DFT results

formula & symmetry & system & method & remark & computed E_gap [eV] & measured \\
\hline
tetragonal Ag1 N1 O1 Zr1 & P4/mmm, #123 & - & HSE06 & - & 0.00 & - \\
HgF & I4/mmm & at 0.5 GPa & HSE06+D3 & doubtful: two programs disagree under rev-vdW-DF2 & 2.40 & - \\
hexagonal yttrium trichloride & P63/m, #176 & - & HSE06 & - & 5.40 & - \\
triclinic C20H14F4O4 & P-1, #2 & - & rVV10 & - & 2.35 & - \\
tetragonal Fe1 Mg1 Sc2 & P4/mmm, #123 & (001) in-plane biaxial strain of +2% & LDA & - & 0.00 & - \\
IrGe & P63/mmc & - & r2SCAN & - & 0.00 & IrGe (B13, MnP type, Pnma): band gap 0 eV (a metal, no gap) \\
CdMg2ZnS4 & P3m1 & P3m1 order with 40% unlike pairs & B3PW91 & - & 3.41 & - \\
tetragonal Pt8 Ru1 & I4/mmm, #139 & - & r2SCAN & - & 0.00 & - \\
trigonal P4 S7 Sn1 & P-3m1, #164 & - & HSE06 & - & 0.00 & - \\
NiO & Fm-3m & spins alternating (001) planes & r2SCAN & - & 0.55 & NiO (NaCl type, Fm-3m): band gap 4.0 eV (approximate experimental value) \\
cubic Ag3 Hf1 S4 Tl1 & P-43m, #215 & - & HSE06 & - & 2.93 & - \\
B6As5Sb & Cm & +2% biaxial strain in the (001) plane, other dimensions held & HSE06 & - & 1.44 & - \\
tetragonal Hf1 Ni4 S4 & I-42m, #121 & (110) in-plane biaxial strain of -0.5% & HSE06 & - & 0.00 & - \\
hexagonal In9 Ir2 La1 & P6/mmm, #191 & - & HSE06 & - & 0.00 & - \\
tetragonal carbon diselenide & P42/mnm, #136 & shear strain of +0.75% between the [110] and [001] directions & HSEsol & - & 3.21 & - \\
rhombohedral Au6 Ge1 Rb2 Sn1 & R3m, #160 & - & HSE06 & - & 0.24 & - \\
orthorhombic Ca1 Co1 Mg2 & Cmcm, #63 & using the CaMg2Ir cell parameters & PBEsol & - & 0.00 & - \\
hexagonal Co3 Mn1 & P-6m2, #187 & - & HSE12s & - & 0.00 & - \\
rhombohedral Ag1 Al1 F6 & R-3, #148 & using the RhAgF6 cell parameters & WC & doubtful: a missing or small moment may come from starting with too little spin, or none & 0.00 & - \\
orthorhombic Mo2 S8 Ti1 W1 & Imm2, #44 & +0.8% axial strain in the [001] direction & rev-vdW-DF2 & - & 0.00 & - \\
tetragonal Al2 Bi1 Lu1 O6 & P4/mmm, #123 & - & HSE06 & - & 4.27 & - \\
hexagonal Au1 La1 Pb1 & P63mc, #186 & shear strain of +1.5% between the [1-100] and [0001] directions & PBE0 & - & 0.00 & - \\
hexagonal Ni3 Si2 Y1 & P6/mmm, #191 & - & HSE06 & - & 0.00 & - \\
trigonal Mg1 O3 Zn2 & P-3m1, #164 & (0001) in-plane biaxial strain of +0.8% & DD-r2SCANH & - & 4.16 & Mg1 O3 Zn2 (alloy, P63mc): band gap 3.99 eV (film, optical transmission) \\
SiSn & I-4 & +0.8% biaxial strain in the (001) plane & M05-2X & - & 2.60 & - \\
cubic Ir4 Mg1 Sc1 & F-43m, #216 & +1% axial strain in the [111] direction & HSE06 & - & 0.00 & - \\
rhombohedral CaS2C2O6H6 & R-3, #148 & - & HSE06+D3(BJ) & - & 6.62 & - \\
trigonal Al3 Ni2 Pt1 & P3m1, #156 & under biaxial strain of +1% in the (10-10) plane, other dimensions fixed & LDA & - & 0.00 & - \\
tetragonal Ag1 Al1 Si1 Te4 & I-4, #82 & +2.4% strain along the [001] axis, no transverse cell relaxation & LAK & - & 1.80 & - \\
tetragonal Fe7 In1 N2 & P4/mmm, #123 & - & PBEsol & - & 0.00 & - \\
Sn3Ge & I-42d & - & HSE12+SOC & - & 0.00 & - \\
cubic Ga3 Mg1 & Pm-3m, #221 & - & GW (G0W0 from PBE) & - & 0.00 & - \\